DFT results

When ZnTe (space group F-43m) is calculated with GW (G₀W₀@PBE), the calculated E_g (direct) is 1.918 eV. As measured, it has a band gap of 2.39 eV (2 K).
We ran PET-OMAD-S (machine-learned potential) on γ-TaNO (-0.8% isotropic strain within the (001) plane) and found that its mean atomic volume is 13.2 Å^3/atom. In experiments on unstrained TaNO (C2/m), the volume is 13.51 Å³/atom (diffraction).